PBEsol run on Hf4ZrN5 (C2/m, no. 12), substitutional C impurity at the N site (site 3 of 3), on 1 of 15 sublattice sites finished: lattice parameter along the a axis = 5.520 angstrom, unit-cell edge length b = 3.189 angstrom, c-axis lattice parameter = 13.18 angstrom, average bond length at the dopant site (6 nearest neighbors) = 2.232 angstrom, change in average atomic volume = 0.572 %
PBEsol run on α-cesium chloride, neutral interstitial F, 32-atom supercell finished: net magnetic moment of the simulation cell (spin only) = 1 Bohr magnetons, largest single-site spin moment (m_max) = 0.362 Bohr magnetons
PBE run on W6MoN7 (Cm, no. 8) finished: mean density of states in a window of roughly ±0.4 eV centred on E_F = 0.526 states/eV per atom
RPBE run on Heusler TiAlCo2 (Fm-3m) (remark: doubtful) finished: mean density of states in a window of roughly ±0.4 eV centred on E_F = 0.498 states/eV per atom, spin polarization around the Fermi energy = 60.27 %, largest single-site spin moment (m_max) = 0.645 Bohr magnetons; vs experiment: ordered moment 0.35 μB (for Co)
PET-OMat-S (machine-learned potential) run on W2S3Se (P-3m1, no. 164), neutral vacancy on the Se sublattice, vs. pure elements, 36 atoms/cell (remark: doubtful: it includes the strain energy of another functional's geometry) finished: defect formation enthalpy ΔH_f = 2.5 eV
LDA run on HfZrN2 (P-6m2), F substituting for N, 1 in 18 finished: mean density of states in a window of roughly ±0.4 eV centred on E_F = 0.271 states/eV per atom
PBEsol run on InGaN2 (P3m1, no. 156), neutral vacancy on the N sublattice (next to 3 Ga and 1 In), vs. pure elements, 36 atoms/cell finished: defect formation enthalpy ΔH_f = 2.6 eV
PBEsol run on Mo2Pt3Pd (Pmm2, no. 25), (110) surface plane, 6.7 Å thin film finished: work function Φ = 5.2 eV
r²SCAN run on La2O2Bi2SeS3, sheet (remark: doubtful) finished: conduction band minimum below the vacuum level = 4.6 eV
PBEsol run on Ag2CuSn (P21/m, no. 11) finished: lowest zone-center optical phonon frequency (negative if imaginary) = 70.39 cm^-1
PBE+D3(BJ) run on In2PAs (I-42d, no. 122), (110) surface plane, 4.2 Å thin film finished: conduction band minimum below the vacuum level = 3.4 eV
PBEsol run on CdHgZn2P2Cl2 (Pmm2, no. 25) finished: calculated VBM–CBM gap = 1.3 eV
PBE0@PBE run on rhombohedral cesium germanium tribromide, (11-20) surface plane, 12.0 Å thin film finished: conduction band minimum below the vacuum level = 2.8 eV
PBE run on Zn2Ge2As3P (C2, no. 5) (remark: doubtful: the gap is so narrow that the bands may be inverted) finished: hole effective mass (harmonic mean over directions) = 0.053 m0
LDA run on Al3P2As (P3m1, no. 156), (11-20) surface plane, 5.9 Å thin film (remark: doubtful: it includes the strain energy of another functional's geometry) finished: surface energy σ = 1.1 J m-2
PBEsol+D3(BJ) run on fluorite-type Al2Cu, (110) surface plane, 10.1 Å thin film finished: calculated VBM–CBM gap = 0.0 eV; vs experiment: bulk Al2Cu (Al2Cu type, I4/mcm): band gap 0 eV (a metal, no gap)